{"compound": "SnGe2N4", "space_group": "#11", "method": "PET-OMat-S+D3(BJ) (machine-learned potential)", "cell volume per atom [Å³/atom]": 13.9}
{"compound": "PdSbTe", "space_group": "P213", "method": "PET-MAD-S 1.6 (machine-learned potential)", "cell volume per atom [Å³/atom]": 24.1, "experiment": "volume 23.27 Å³/atom (diffraction)"}
{"compound": "magnesium orthostannate", "space_group": "#55", "method": "PBEsol", "lattice constant a [Å]": 5.167, "length of lattice vector b [Å]": 9.826, "unit-cell parameter c [Å]": 3.076, "ρ [g/cc]": 4.919, "average nearest-neighbor distance [Å]": 2.035, "separation of the closest pair of atoms [Å]": 2.007, "experiment": "Mg2SnO4 (spinel, Fd-3m): density 4.864 g/cm³ (X-ray density)"}
{"compound": "TaTiSi2", "space_group": "#166", "method": "PET-OMat-S (machine-learned potential)", "arithmetic mean of the Voigt and Reuss shear moduli [GPa]": 35.42, "E_VRH [GPa]": 97.23, "elastic constant C11 [GPa]": 183.9, "elastic constant C12 [GPa]": 81.23, "elastic constant C13 [GPa]": 118.1, "elastic constant C33 [GPa]": 141.9}
{"compound": "Sn3Se2Te", "space_group": "#164", "method": "PBE", "theoretical E_LUMO − E_HOMO [eV]": 0.072}
{"compound": "tungsten mononitride", "space_group": "#186", "system": "(11-20) slab, 7.2 Å slab", "method": "PBEsol", "E_surf [J m-2]": 1.75}
{"compound": "germanium dioxide", "system": "(001)-cut slab, ≈7 Å thick, Ge → Ti substitution at the outermost Ge sites", "method": "PBE", "theoretical energy band gap [eV]": 1.55}
{"compound": "Pb2Cs2I5Br", "space_group": "#139", "method": "PET-OMAD-S+D3(BJ) (machine-learned potential)", "cell volume per atom [Å³/atom]": 45.0}
{"compound": "Al4C", "space_group": "R-3m", "method": "r²SCAN", "remark": "doubtful: it includes the strain energy of another functional's geometry", "formation energy from the elements [eV per atom]": 0.33}
{"compound": "MoSSe", "space_group": "#164", "system": "free-standing 2D crystal, number of layers: 2", "method": "PET-MAD-S 1.6+D3(BJ) (machine-learned potential)", "cleavage energy [J m-2]": 0.46}
{"compound": "BiSbSe2Te", "space_group": "#160", "system": "point defect Br(Te), sublattice concentration 1/7", "method": "PET-OMat-S+D3(BJ) (machine-learned potential)", "substitution energy E_sub [eV]": -0.55}
{"compound": "Pd2CaAs2", "space_group": "#139", "system": "(100) slab, 4.4 Å slab", "method": "PBE", "E_surf [J m-2]": 0.66}
{"compound": "SnSSe", "space_group": "R3m", "system": "neutral S-on-Sn antisite (site 1 of 2), 24-atom cell, from the pure elements", "method": "PET-OMat-S (machine-learned potential)", "energy of formation [eV]": 2.60}
{"compound": "Al2CuIr", "space_group": "#47", "system": "point defect Si(Al), 6.25% Si doping, -3% biaxial strain in the (100) plane", "method": "PW91", "N(E) within ~0.4 eV of E_F [states/eV per atom]": 0.336}
{"compound": "titanium orthosilicate", "space_group": "#65", "system": "(100) slab, 9.4 Å slab", "method": "PBEsol", "ionization potential (IP) [eV]": 7.51}
{"compound": "ordered InSb0.5P0.5", "space_group": "#115", "method": "SCAN", "remark": "doubtful: it includes the strain energy of another functional's geometry", "alloy formation enthalpy from the F-43m parent compounds InSb and InP [meV per atom]": 54.77}
{"compound": "CrMnTe2", "space_group": "R3m", "method": "PBEsol", "total magnetic moment per atom [μB per atom]": 2.25}
{"compound": "AlCoRhTi", "space_group": "#99", "system": "(110) slab, 8.5 Å slab", "method": "r²SCAN", "remark": "doubtful: it includes the strain energy of another functional's geometry", "E_surf [J m-2]": 1.73}
{"compound": "Hg2STe", "space_group": "P3m1", "system": "(11-20) surface, 4.4 Å film", "method": "PBE", "ionization potential (IP) [eV]": 5.21}
{"compound": "HfTiO4", "space_group": "P2/c", "system": "(001) surface, 5.0 Å film", "method": "PBEsol", "average nearest-neighbor distance [Å]": 1.925, "height difference between the highest and lowest nuclei in the film [Å]": 3.507, "separation of the closest pair of atoms [Å]": 1.830}
{"compound": "Cd3Hg3S2Se4", "space_group": "P3m1", "system": "Br substituting for Se (site 2 of 4), 1 in 12", "method": "r²SCAN", "lattice constant a [Å]": 4.320, "average nearest-neighbor distance at the 4-coordinate dopant site [Å]": 3.011, "per-atom volume change ΔV/V_0 [%]": 1.553}
{"compound": "AlInPSb", "space_group": "#160", "method": "PBEsol", "cell volume per atom [Å³/atom]": 27.0}
{"compound": "galena (lead sulfide)", "space_group": "#225", "method": "PBE", "cell volume per atom [Å³/atom]": 27.0, "experiment": "volume 26.06 Å³/atom (250 K, diffraction)"}
{"compound": "ReK2I3Cl3", "space_group": "#42", "method": "RPBE", "remark": "doubtful: it includes the strain energy of another functional's geometry", "alloy formation enthalpy from the Fm-3m parent compounds K2ReI6 and K2ReCl6 [meV per atom]": 18.10}
{"compound": "MoWGeSi3", "space_group": "#99", "system": "(110) slab, 6.8 Å slab", "method": "PBEsol", "N(E) within ~0.2 eV of E_F [states/eV per atom]": 0.670}
{"compound": "K2Mg5Sn3", "space_group": "I4/mmm", "method": "PBE+D3(BJ)", "N(E) within ~0.4 eV of E_F [states/eV per atom]": 0.255}
{"compound": "WTi5C6", "space_group": "P-1", "system": "B substituting for C (next to 4 Ti and 2 W), 1 in 18", "method": "PET-MAD-S 1.6 (machine-learned potential)", "substitution energy E_sub [eV]": 0.42}
{"compound": "rhenium ditelluride", "space_group": "#205", "system": "(110) slab, 6.9 Å slab", "method": "PBE", "N(E) within ~0.2 eV of E_F [states/eV per atom]": 1.040}
{"compound": "Cr2AgK2RbO8", "space_group": "#164", "method": "MACE-MPA-0 (machine-learned potential)", "cell volume per atom [Å³/atom]": 17.6}
{"compound": "rutile magnesium fluoride", "method": "PBEsol", "remark": "doubtful: it includes the strain energy of another functional's geometry", "formation energy from the elements [eV per atom]": -3.54, "experiment": "formation enthalpy -263.5 kcal/mol (single crystal, 298 K)"}
{"compound": "ordered W0.8Mo0.2", "space_group": "#166", "system": "(0001) slab, 13.7 Å slab", "method": "PW91", "remark": "doubtful: it includes the strain energy of another functional's geometry", "E_surf [J m-2]": 3.43}
{"compound": "SnZnPAs", "space_group": "#25", "system": "point defect Si(As), 25% Si substitution", "method": "PBE", "lattice constant a [Å]": 4.045, "length of lattice vector b [Å]": 4.127, "unit-cell parameter c [Å]": 5.863, "average nearest-neighbor distance at the 4-coordinate dopant site [Å]": 2.506, "per-atom volume change ΔV/V_0 [%]": -0.708}